Calculated properties

Mg3CdO4 (space group Pmn21) by r2SCAN → calculated energy band gap 2.8 eV
Lu2HgO4 (space group Fd-3m) by HSE06 → calculated energy band gap 2.5 eV
TiTaSbO6 (space group P-1) by HSE06 → calculated energy band gap 3.7 eV
barium hexathiodiphosphate(IV) (Ba2P2S6) (space group P21/c, #14) by HSE06 → calculated energy band gap 4.3 eV; vs expt.: band gap 4.3 eV (powder, 295 K, UV-vis diffuse reflectance)
Ba2IrO5 (space group Pnma, #62) by HSE06 → calculated energy band gap 2.0 eV
LaRhCu (space group Imma) by revTPSS → calculated energy band gap 0.0 eV
CdBeSe2 (space group Pna21, #33) by r2SCAN → calculated energy band gap 2.4 eV
NaGeP (space group P63mc) by HSE06 → calculated energy band gap 1.1 eV